Calculations on a Va_{Se}^0 center (site 2 of 6) in ordered SnS0.8Se1.2 (P3m1) (45-atom cell, from the pure elements) with r2SCAN+D3(BJ) yield a formation energy E_f of 1.58 eV.
Calculations on a rubidium-for-potassium substitution (next to 2 K and 7 Sb) in KSb (P21/c, no. 14) (on 1 of 16 sublattice sites) with PBEsol yield a computed width of the largest electronic gap close to E_F of 0.668 eV and a computed occupied-unoccupied gap of 0.668 eV. Experimentally, undoped KSb (P21/c) has a band gap of 0.9 eV.
Calculations on HfZrTa2W4C8 (P-1) with r2SCAN yield an average bond length from Zr to its 6 closest atoms of 2.285 angstrom.
Calculations on a Cl_{Te} center in Zr7Te (Fm-3m) (1 in 4) with HSE06 yield a substitution energy of 2.03 eV.
Calculations on Y4Hf3O12 (P-1) with r2SCAN+rVV10 (remark: doubtful: it includes the strain energy of another functional's geometry) yield an E_f of -4.02 eV/atom.
With HSE06, we obtain for a (010) slab of cadmium sulphide (CdS) (Pmmn) (6.4 Å film) a computed smallest direct gap of 2.660 eV. Experiment gives bulk CdS (hexagonal (wurtzite), P63mc) a band gap of 2.44 eV (powder, UV-Vis diffuse reflectance).
Calculations on Ir substituting for Si (10-fold site) in Nb5Si3 (Fmmm) (1 in 12) with r2SCAN yield a unit cell dimension a of 9.335 angstrom, a b lattice parameter of 9.347 angstrom, a unit-cell edge length c of 11.88 angstrom, an avg. dopant–NN distance (10 neighbors) of 2.796 angstrom and a volumetric strain based on volume per atom of 0.558 %.
Calculations on a Va_{Br}^0 center in a sheet of Bi2O2ClBr (under -2% of biaxial strain in its plane, 24-atom cell) with PBEsol (remark: doubtful: the moment doesn't fit the electron count, so bands are partly filled on this k-mesh) yield a M_tot per cell of 0.778 μB and a maximum atom-resolved spin moment of 0.037 μB.
Calculations on In5Te2SeS2 (R-3m) with PET-OMAD-S (machine-learned potential) yield a Hill-averaged shear modulus G_H of 18.03 GPa, a Hill-averaged Young's modulus of 48.51 GPa, an elastic stiffness coefficient c11 of 77.30 GPa, an elastic stiffness coefficient c12 of 42.24 GPa, an elastic stiffness coefficient c13 of 41.96 GPa and an elastic stiffness coefficient c33 of 64.70 GPa.
Calculations on a Ge_{Ga} center in ZnGaAsS (R3m) (1 in 13) with r2SCAN yield a computed width of the largest electronic gap close to E_F of 1.330 eV and a computed occupied-unoccupied gap of 0.000 eV.
With PET-OMAD-S (machine-learned potential), we obtain for Cd4Sn3GeAs8 (I-4m2) a bulk elastic modulus of 55 GPa.
Calculations on Ti substituting for Co in Mn2CoGa (F-43m) (1 in 8) with r2SCAN+rVV10 (remark: doubtful) yield a substitution energy of 0.21 eV.